Simulation summary

AlAu₂, (001)-oriented slab, ~11 Å thick, outermost Au replaced by Cu; WC+SOC; density of states within about 0.2 eV of the Fermi level 0.277 states/eV per atom
WPtAu (P4/nmm), (100) surface, 6.9 Å film; HSEsol; density of states within about 0.2 eV of the Fermi level 0.488 states/eV per atom
Hf₂Y₂N₃ (001) (C2/m), slab thickness = 16.4 Å; DFT (PBEsol); density of states within about 0.2 eV of the Fermi level 0.461 states/eV per atom
Sn₂Al₂La₃ (010) (Immm), slab thickness = 11.4 Å; N12; density of states within about 0.2 eV of the Fermi level 1.132 states/eV per atom
CoRu₂ (0001) (P3̄m1), slab thickness = 12.6 Å; HSE06 hybrid DFT; density of states within about 0.2 eV of the Fermi level 0.568 states/eV per atom; spin polarisation near the Fermi level -27.45 %; largest spin moment on one atom 2.236 μB
CeSrI₄ (100) (C2/c), slab thickness = 4.2 Å; DFT (PBEsol) (remark: doubtful); density of states within about 0.2 eV of the Fermi level 1.542 states/eV per atom
MoNb₄Ge₃ (101) (I4/mcm), slab thickness = 9.0 Å; DFT (PBEsol); density of states within about 0.2 eV of the Fermi level 0.561 states/eV per atom
CoRu₂Sc₃, (110)-oriented slab, around 9 Å thick, {110} surface in the parent cubic setting, substitutional Ni on the outermost Co sites; BEEF-vdW; density of states within about 0.2 eV of the Fermi level 0.860 states/eV per atom
PdAsS (001) (P2₁3), slab thickness = 5.9 Å; r2SCAN+SOC; density of states within about 0.2 eV of the Fermi level 0.423 states/eV per atom
Sn2AsTe (R3m), (11-20) surface, 4.1 Å film; HSE06 hybrid DFT; density of states within about 0.2 eV of the Fermi level 0.242 states/eV per atom
PtMn₃ (Pm3̄m); BEEF-vdW; density of states within about 0.2 eV of the Fermi level 1.153 states/eV per atom; mean Fermi velocity 3.701 10⁵ m/s; spin polarisation near the Fermi level 15.98 %; largest spin moment on one atom 0.653 μB; vs lab value: ordered moment 3 μB (for Mn, give or take 0.3, at 77 K, by neutron diffraction, on a powder)
Rh₃Ru (110) (P4/mmm), slab thickness = 3.8 Å; DFT (PBEsol); density of states within about 0.2 eV of the Fermi level 1.977 states/eV per atom
Ni₆CoHf₂ (001) (C2/m), slab thickness = 11.9 Å; optPBE-vdW; density of states within about 0.2 eV of the Fermi level 1.108 states/eV per atom; spin polarisation near the Fermi level -23.36 %; largest spin moment on one atom 0.740 μB
LiO₃ (010) (Imm2), slab thickness = 7.5 Å; HISS; density of states within about 0.2 eV of the Fermi level 0.139 states/eV per atom
Cu₃Sr (112̄0) (R3̄m), slab thickness = 6.2 Å; N12-SX; density of states within about 0.2 eV of the Fermi level 0.316 states/eV per atom
Ag₃NiHf₂ (110) (P4mm), slab thickness = 9.7 Å; r2SCAN meta-GGA; density of states within about 0.2 eV of the Fermi level 0.526 states/eV per atom; spin polarisation near the Fermi level -0.15 %; largest spin moment on one atom 0.182 μB
Ir₂Ta (001) (I4₁/amd), slab thickness = 12.0 Å; r2SCAN+SOC; density of states within about 0.2 eV of the Fermi level 0.569 states/eV per atom
In₅Rh₂ (100) (C2/m), slab thickness = 13.2 Å; DFT-LDA; density of states within about 0.2 eV of the Fermi level 0.452 states/eV per atom
Ca3PdIn3Sn2 (P-62m), (10-10) surface, 19.6 Å film; HSE03 (remark: doubtful); density of states within about 0.2 eV of the Fermi level 0.396 states/eV per atom
Y₆Mg₂C (C2/m); DFT-LDA; density of states within about 0.2 eV of the Fermi level 1.083 states/eV per atom
CoFe₂Mn₂ (R3̄m); DFT (PBEsol); density of states within about 0.2 eV of the Fermi level 1.491 states/eV per atom
Al₈Ir₂V (001) (Immm), slab thickness = 11.1 Å; r2SCAN+SOC; density of states within about 0.2 eV of the Fermi level 0.403 states/eV per atom
Cu₂AgMg (100) (I4/mmm), slab thickness = 5.8 Å; r2SCAN meta-GGA; density of states within about 0.2 eV of the Fermi level 0.337 states/eV per atom
Cu₂Ag₃ (101) (P4/nmm), slab thickness = 11.2 Å; AM05; density of states within about 0.2 eV of the Fermi level 0.281 states/eV per atom
LaIrGe2Si (I4mm); DFT (PBEsol); density of states within about 0.2 eV of the Fermi level 0.327 states/eV per atom; shear modulus (Hill average) 60.22 GPa; Young's modulus (Hill average) 154.7 GPa; elastic constant C11 210.1 GPa; elastic constant C12 62.58 GPa; elastic constant C13 85.14 GPa
MnMoTa₂ (110) (P4/mmm), slab thickness = 6.6 Å; r2SCAN meta-GGA; density of states within about 0.2 eV of the Fermi level 0.816 states/eV per atom; largest spin moment on one atom 3.376 μB
Au2Ag3 (C2/m), (001) surface, 9.1 Å film; r2SCAN+SOC; density of states within about 0.2 eV of the Fermi level 0.316 states/eV per atom
YTaGe (P4/nmm), (100) surface, 8.0 Å film; r2SCAN meta-GGA; density of states within about 0.2 eV of the Fermi level 0.702 states/eV per atom
La2Ir2Ni (Immm), (100) surface, 8.5 Å film; r2SCAN meta-GGA; density of states within about 0.2 eV of the Fermi level 0.850 states/eV per atom
SnPd₂Er, (110)-oriented slab, ~9 Å thick, outermost Er replaced by Y; DFT (PBEsol) (remark: doubtful); density of states within about 0.2 eV of the Fermi level 1.449 states/eV per atom; spin polarisation near the Fermi level -60.31 %
Sc2ZrNiAu2Al3 (Amm2), (010) surface, 12.5 Å film; DFT (PBEsol); density of states within about 0.2 eV of the Fermi level 0.697 states/eV per atom
ZnCu₂Mg₄ (0001) (R3̄m), slab thickness = 21.1 Å; N12; density of states within about 0.2 eV of the Fermi level 0.328 states/eV per atom